{"compound": "silicon diselenide", "space_group": "Ibam, no. 72", "method": "PBE+D3(BJ)", "volume [A^3/atom]": 27.0, "measured": "volume = 28.28 Å³/atom (diffraction)"}